Calculated properties

DFT-PBEsol gives ZrMoN2 [P-3m1] (at 7.5 GPa) a cell parameter a of 2.907 Å, a lattice constant c of 5.777 Å, a theoretical density of 8.452 g/cc, an average distance from each atom to its closest neighbor of 2.188 Å, a shortest bond length from N to its first coordination sphere of 2.162 Å and a maximum distance from N to its first-shell neighbors of 2.268 Å.

PET-OMAD-S (machine-learned potential) predicts that Ca₂Mg₃Si [R3̄m] has a ΔE_f of -0.15 eV atom⁻¹.

DFT-r2SCAN gives pyrite-type MgTe2 [Pa-3] a computed band gap E_g of 1.38 eV.

DFT-PBEsol gives SnCdS₂ [P4/mmm] a theoretical density of 5.680 g/cc, an average distance from each atom to its closest neighbor of 2.782 Å, a cell parameter a of 3.939 Å, a lattice constant c of 5.563 Å and a ⟨d⟩ from the Sn site to its 6 NNs of 2.784 Å.

DFT-PBE gives Sc₂VCo₂Si₃ [Cmcm] a cell parameter a of 3.901 Å, a unit-cell parameter b of 9.784 Å and a lattice constant c of 12.35 Å.

mBJ predicts that LuScO₃ [R3m] (same cell size and shape as InScO₃) has a direction-averaged hole mass m_h (harmonic mean) of 1.103 m_0.

PBE+D3(BJ) gives NbMo3S6Se2 [Pm] a ΔE_f of -0.95 eV atom⁻¹.

DFT-PBE gives SrCaRu₂O₆ [P4/mmm] a mean atomic volume of 12.3 Å^3/atom.

DFT-r2SCAN gives Ag₃PS₄ [Pmn2₁] (+1.2% (001) biaxial strain) a cell parameter a of 7.709 Å, a unit-cell parameter b of 7.016 Å, a lattice constant c of 6.361 Å, a theoretical density of 4.660 g/cc, an average distance from each atom to its closest neighbor of 2.234 Å and a shortest bond length from P to its first coordination sphere of 2.045 Å. Measurements on Ag3PS4 (Pmn21) find a = 7.647, b = 6.858, c = 6.506 Å (diffraction, on the paper's own axes).

r²SCAN+D3(BJ) gives PbGeAs₂ [R3m] an average DOS within approximately ±0.2 eV of the Fermi level of 0.057 states/eV per atom.

DFT-PBE gives AgInOSe [I212121] a theoretical density of 6.070 g/cc, an average distance from each atom to its closest neighbor of 2.325 Å, a cell parameter a of 5.390 Å, a unit-cell parameter b of 6.139 Å, a lattice constant c of 10.50 Å and a ⟨d⟩ from the O site to its 4 NNs of 2.295 Å.

DFT-PBE predicts that bcc Fe [Im-3m] (started as Fmmm) has a ν (Hill average) of 0.311, an aggregate compressional wave velocity V_P of 6.093 km s⁻¹, a speed of sound (shear waves, polycrystal) of 3.190 km s⁻¹ and a θ_D^el of 472.8 K. In the lab, it shows a Poisson's ratio of 0.29 (α, 298 K), a longitudinal speed of sound of 5950 m/s (polycrystal, electrolytic), a transverse speed of sound of 3.2 km/s (isotropic average) and a Debye temperature of 470 K (compiled low-temperature limit).

SevenNet-0 (machine-learned potential) gives FePtNi₂ [Pmm2] a mean atomic volume of 12.3 Å^3/atom.

revTPSS gives NbOS [Cmmm] an average DOS within approximately ±0.2 eV of the Fermi level of 0.476 states/eV per atom.

MACE-MPA-0 (machine-learned potential) predicts that Tl2InGaSe4 [I-42m] has a mean atomic volume of 29.2 Å^3/atom.

PBEsol+D3(BJ) predicts that cubic perovskite KMgF3 [Pm-3m] (+3.6% biaxial strain in the (001) plane) has an elastic strain energy of 14.49 meV atom⁻¹ and a ⟨σ_∥⟩ (tension positive) of 5.072 GPa.

DFT-PBEsol gives Lu [P63/mmc] an average DOS within approximately ±0.2 eV of the Fermi level of 1.609 states/eV per atom and a ⟨v_F⟩ of 3.296 10⁵ m/s.

bond-order (force field) gives wurtzite ZnTe a Hill-averaged shear modulus G_H of 21.46 GPa, a modulus of elasticity (Hill average) of 57.40 GPa, a second-order elastic constant C11 of 87.87 GPa, a second-order elastic constant C12 of 45.98 GPa, a second-order elastic constant C13 of 41.00 GPa and a second-order elastic constant C33 of 97.64 GPa. Experimentally, ZnTe (F-43m) has a shear modulus of 23.5 GPa. Experimentally, ZnTe (zincblende, F-43m) has a Young's modulus of 64 GPa (isotropic polycrystal average).

PET-MAD-S 1.6 (machine-learned potential) gives zinc-blende FeN [F-43m] (+1.2% biaxial strain in the (001) plane) (remark: without LO-TO splitting) a highest optical phonon frequency at Γ of 656 cm^-1.

PET-OMAD-S+D3(BJ) (machine-learned potential) gives WMoS₂Se₂ [P3m1] (+1% strain applied along the [112̄0] axis) a mean atomic volume of 17.6 Å^3/atom.

DFT-PBEsol predicts that Sr₄RuIrO₈ [C2/m] (-2% (010) biaxial strain) has a cell parameter a of 12.95 Å, a unit-cell parameter b of 3.947 Å, a lattice constant c of 7.592 Å, a theoretical density of 6.910 g/cc, an average distance from each atom to its closest neighbor of 2.074 Å and a shortest bond length from Ru to its first coordination sphere of 1.886 Å.

DFT-PBE predicts that trigonal PtBi₂ [P31m] (+2.4% (0001) biaxial strain) has a mean atomic volume of 27.7 Å^3/atom. When unstrained PtBi2 (Pa-3) is measured, the volume is 25.08 Å³/atom (diffraction).

DFT-PBE gives rutile HfO₂ a mean atomic volume of 12.9 Å^3/atom. As measured, HfO2 (P21/c) has a volume of 11.53 Å³/atom (diffraction).

PBE+U predicts that RbNiAsO₄ [R3̄] has a largest atomic spin magnetic moment of 1.800 Bohr magnetons.

DFT-PBEsol gives Ba₃CdF₈ [Pm] (remark: doubtful) a direction-averaged hole mass m_h (harmonic mean) of 4.577 m_0.

SevenNet-l3i5 (machine-learned potential) gives R8 Ge [R-3] (remark: doubtful) a mean atomic volume of 22.0 Å^3/atom. In experiments on Ge (Fd-3m), the volume is 22.63 Å³/atom (298 K, diffraction).

PET-OMat-S (machine-learned potential) predicts that NbGe2Sb [R3m] (remark: doubtful: it relaxed to a cell whose proportions differ from the given one's by over 8%) has a mean atomic volume of 21.3 Å^3/atom.

MACE-MPA-0 (machine-learned potential) predicts that RuIr₂Co [C2/m] has a bulk modulus K of 325 GPa.

DFT-PBEsol gives Na2SrCdSb2 [Pmc21] a θ_D^el of 196.2 K.

PBE+D3 gives Cd₆Te₅Se [P31m] (+2.4% (0001) biaxial strain) an electron effective mass of 0.05 m_0.

SCAN gives TaNbN₂ [Imm2] a ΔE_f of -1.27 eV atom⁻¹.

revPBE+U predicts that CeB6 [Pm-3m] (remark: doubtful) has an average DOS within approximately ±0.2 eV of the Fermi level of 0.779 states/eV per atom and a spin polarization around the Fermi energy of 70.05 %.